Calculated properties

We ran PBEsol on a neutral Mg vacancy in dolomite CaMgC2O6 in R-3 (40-atom cell) and found that its average nearest-neighbor outward relaxation at the defect site is 0.165 Å and its largest atomic shift in the host crystal is 0.192 Å.
When PbHgS2 in R3m is calculated with LAK (remark: doubtful: it includes the strain energy of another functional's geometry), the formation enthalpy is -0.34 eV/atom.
When a neutral missing Ta atom in N<sub>2</sub>TaZr in P-6m2, no. 187 (36-atom supercell, elemental reference states) is calculated with PBEsol, the E<sub>f</sub> is 3.16 eV.
We ran r²SCAN+D3(BJ) on a sheet of BiSbSTe2 in R3m (2 layers) and found that its calculated bandgap energy is 0.65 eV.
We ran r2SCAN on Hf substituting for Zr in CNTiZr in R3m, no. 160 (1 of 7 replaced) and found that its density of states N(E) averaged over approximately E<sub>F</sub> ± 0.4 eV is 0.285 states/eV per atom.
We ran PET-MAD-S 1.6 (machine-learned potential) on As substituting for C (site 2 of 2) in Si2CGe in R3m (1 in 8) and found that its substitutional energy is -0.07 eV.
We ran PBEsol on In substituting for Ge in GeSi3 in R-3 (1 in 8) (remark: doubtful: it includes the strain energy of another functional's geometry) and found that its substitutional energy is 0.46 eV.
When LaLuAl2O6 in R3 is calculated with vdW-DF-C09, the formation enthalpy is -3.58 eV/atom.
When the (101) surface of CuO in P42/mmc (10.1 Å film) is calculated with optB86b-vdW, the density of states N(E) averaged over approximately E<sub>F</sub> ± 0.2 eV is 0.600 states/eV per atom.
We ran PBE on Ge<sub>2</sub>NbTi (010) in Cmmm, no. 65 (7.0 Å thin film) and found that its density of states N(E) averaged over approximately E<sub>F</sub> ± 0.2 eV is 0.773 states/eV per atom.
When Ca<sub>6</sub>CoNiO<sub>12</sub>Ti<sub>2</sub> in R32, no. 155 is calculated with rigid-ion Morse (force field), the compression modulus is 115 GPa.
We ran PBE on β-Sn (100) in I4<sub>1</sub>/amd, no. 141 (8.9 Å thin film) and found that its density of states N(E) averaged over approximately E<sub>F</sub> ± 0.2 eV is 0.527 states/eV per atom.
We ran Stillinger-Weber (force field) on ordered Cd<sub>0.5</sub>Zn<sub>0.5</sub>S (11-20) in P3m1, no. 156 (8.0 Å thin film) and found that its surface energy is 1.01 J m⁻².
When O substituting for F (O_F) in cubic perovskite CdCsF₃ (dopant: O, 4.17%) is calculated with HSEsol, the calculated electronic gap between occupied and empty levels is 2.877 eV, the total spin moment per cell is 1 Bohr magnetons and the maximum local spin moment is 0.757 Bohr magnetons.
We ran PBEsol on a neutral missing Zn atom (site 3 of 3) in ordered Mg<sub>0.25</sub>Zn<sub>0.75</sub>O in P3m1, no. 156 (simulation box of 32 atoms) (remark: doubtful: the moment doesn't fit the electron count, so bands are partly filled on this k-mesh) and found that its total spin moment per cell is 1.75 Bohr magnetons and its maximum local spin moment is 0.231 Bohr magnetons.
In experiments on unstrained O4Sr2Ti (I4/mmm), the band gap is 3.52 eV (powder, 295 K, diffuse reflectance). When O<sub>4</sub>Sr<sub>2</sub>Ti in Fmmm, no. 69 (at a (110) biaxial strain of -2%, indices referred to the ordered structure's axes) is calculated with PBEsol+U, the calculated largest spacing between adjacent energy levels near the Fermi level is 2.210 eV and the calculated electronic gap between occupied and empty levels is 2.210 eV.
We ran PBEsol on Al<sub>3</sub>MgSi<sub>8</sub> in R-3m, no. 166 and found that its polycrystalline transverse sound velocity is 4.266 km s⁻¹ and its elastic Debye temperature θ<sub>D</sub> is 541.1 K.
We ran PBEsol on zincblende NSc and found that its maximum phonon frequency at Γ (simulation cell) is 610.5 cm^-1.
We ran PBE on Co<sub>2</sub>NiSi<sub>6</sub> in I4/mmm, no. 139 and found that its unit cell dimension a is 3.800 Å, its unit-cell parameter c is 16.13 Å, its calculated density is 4.922 g/cm³, its average nearest-neighbor distance ⟨d<sub>NN</sub>⟩ is 2.313 Å and its shortest interatomic distance is 2.301 Å.
When neutral antisite Si on the Sn sublattice in CGe<sub>3</sub>Si<sub>3</sub>Sn in Pmm2, no. 25 (32-atom supercell, elemental reference states) is calculated with LDA (remark: doubtful: it includes the strain energy of another functional's geometry), the E<sub>f</sub> is -0.27 eV.
In experiments on AlAs (F-43m), the band gap is 2.16 eV (approximate). When wurtzite AlAs in P6<sub>3</sub>mc, no. 186 is calculated with HSE06, the calculated largest spacing between adjacent energy levels near the Fermi level is 2.469 eV and the calculated electronic gap between occupied and empty levels is 2.469 eV.
We ran PBE on Fe substituting for Ru in LaRuSi in P4/nmm, no. 129 (1 of 8 replaced) and found that its density of states N(E) averaged over approximately E<sub>F</sub> ± 0.4 eV is 0.676 states/eV per atom.
When the (110) surface of GeSiO4 in I41md (8.6 Å film) is calculated with PBEsol, the CBM depth below vacuum is 5.42 eV.
When a neutral C interstitial in MnS in I-4m2, no. 119 (32-atom simulation cell, +2% equibiaxial strain parallel to (001)) is calculated with PBE, the total spin moment per cell is 1.996 Bohr magnetons and the maximum local spin moment is 4.189 Bohr magnetons.
We ran r2SCAN on the (11-20) surface of InBPAs in P3m1 (5.6 Å film) and found that its CBM depth below vacuum is 4.93 eV.
When Al substituting for Cd in CaCd<sub>2</sub>P<sub>2</sub> in P-3m1, no. 164 (1 of 12 replaced) is calculated with HSE03 (remark: doubtful), the total spin moment per cell is 0.500 Bohr magnetons and the maximum local spin moment is 0.022 Bohr magnetons.
We ran r2SCAN on C<sub>3</sub>Hf<sub>2</sub>Ti (10-10) in P-3m1, no. 164 (5.6 Å thin film) (remark: doubtful: it includes the strain energy of another functional's geometry) and found that its surface energy is 4.01 J m⁻².
We ran optB88-vdW on AlCuPt<sub>2</sub> in P4/mmm, no. 123 and found that its density of states N(E) averaged over approximately E<sub>F</sub> ± 0.4 eV is 0.206 states/eV per atom.
When ordered ZnS<sub>0.6</sub>Se<sub>0.4</sub> in Cm, no. 8 is calculated with PBE, the calculated density is 4.496 g/cm³, the average nearest-neighbor distance ⟨d<sub>NN</sub>⟩ is 2.380 Å, the unit cell dimension a is 13.04 Å, the b is 3.931 Å, the unit-cell parameter c is 9.626 Å and the conventional unit-cell parameter β is 119.6 deg.
When In substituting for Cd (site 2 of 4) in Cd4Se3Te in P3m1 (1 in 16) is calculated with PET-OMat-S (machine-learned potential), the substitutional energy is 0.33 eV.
When Nb substituting for Hf in D023 HfAl3 in I4/mmm (25% Nb) is calculated with revPBE, the density of states N(E) averaged over approximately E<sub>F</sub> ± 0.4 eV is 0.320 states/eV per atom.
In experiments on O2Si (amorphous), the electron affinity is 0.9 eV (300 K, approximate). When α-quartz O<sub>2</sub>Si (0001) (5.4 Å thin film) is calculated with r2SCAN, the CBM depth below vacuum is 4.32 eV.